Q: What does mBJ give for chalcopyrite ZnSiAs2 in I-42d (-2% biaxial strain in the (100) plane)?
A: The computed band gap E$_g$ is 1.58 eV.
When unstrained ZnSiAs2 (chalcopyrite, I-42d) is measured, the band gap is 1.7 eV (300 K, direct).

Task: estimate the SCAN result for ordered Si$_{0.5}$Ge$_{0.5}$ in P3m1, trigonal.
Answer: computed band gap E$_g$ 0.42 eV
Experimentally, Si0.5Ge0.5 (alloy, amorphous) has an optical gap of 1.43 eV (film, hydrogenated a-Si,Ge:H, about 50 at.% Ge, magnetron sputtered, Tauc plot).

Q: What does HSEsol give for LaScBr$_4$Cl$_2$ in Pm, monoclinic?
A: The computed band gap E$_g$ is 3.57 eV.

Task: estimate the DFT (PBEsol) result for corundum (aluminum(III) oxide) (under 15 GPa).
Answer: computed band gap E$_g$ 6.71 eV
Measurements on Al2O3 (R-3c) at ambient pressure find a band gap of 9.0 eV.